| Compound | Space group | System | lab value | Method | Remark | Result |
|---|---|---|---|---|---|---|
| Ti2NbAl(110) | Cmcm | - | - | r²SCAN | on (110), with the saddle 0.75 eV below the gas | r²SCAN barrier height Eb for dissociative chemisorption of gaseous H2O 0.00 eV |
| Cu2MgGeSe4 | I-42m | - | - | HSE06 with spin-orbit coupling where it matters, averaged at 300 K, over all directions | - | avg. mh* at the HSE06 level 0.77 m0 |
| Fe3Al2Ge | P-3m1 | - | - | r²SCAN | - | elastic shear modulus 56 GPa; Young's modulus 144 GPa |
| In31OsTe16S32 | Cm | (11-1) surface | - | r²SCAN+rVV10 | - | specific surface energy 0.47 J/m² |
| Ba8Ge7O20(CO4) | P1 | - | - | HSE | - | net magnetic moment μ 0.00 μB per atom |
| Mg2SnSe4 | Pnma | (010) surface | - | r²SCAN | - | r2SCAN energy change on adsorption of H2 without dissociation -0.28 eV |
| MgTa11Si24 | C2 | - | - | r²SCAN | - | net magnetic moment μ 0.00 μB per atom |
| Ca2Ga2O5 | Ima2 | - | - | r²SCAN+rVV10 | - | mean atomic volume 12.0 Å^3/atom |
| Cu2ZnSiTe2Se2 | C2 | - | - | the study of doping limits (r²SCAN+rVV10, against HSE06's band edges) | - | n-type doping limit below the conduction band minimum 1.01 eV; p-type doping limit above the VBM -0.11 eV |
| ThGeO4 | I41/a | - | - | r²SCAN+rVV10 | - | surface energy of the most stable (001) termination 1.293 J/m² |
| Cd4SiS6 | Cc | - | - | r²SCAN | - | elastic shear modulus 19 GPa; Young's modulus 50 GPa |
| double perovskite La2MgTiO6 | - | - | volume = 12.10 Å³/atom (diffraction) | r²SCAN+U | - | mean atomic volume 12.2 Å^3/atom |
| Y5Ni2 | C2/c | - | - | GGA-PBEsol | - | formation energy per atom -0.26 eV atom⁻¹ |
| Sr16Cu7WO28 | P1 | - | - | r²SCAN+U | the magnetic order is undecided | largest site-resolved magnetic moment 0.62 μ_B; saturation magnetization 0.02 T; energy of the lowest non-ferromagnetic order relative to the ferromagnetic state -7 meV per magnetic atom |
| MgZnSeS | P3m1 | Si(Se) center | - | the study of a defect (r²SCAN, against HSE06's band edges, with one trapped carrier's self-interaction removed) | - | defect formation enthalpy at mid-gap EF under the growth conditions most favourable to the defect 2.93 eV |
| BaPd3Sn2(10-10) | P6mm | - | - | r²SCAN | - | E_vac − EF 3.05 eV |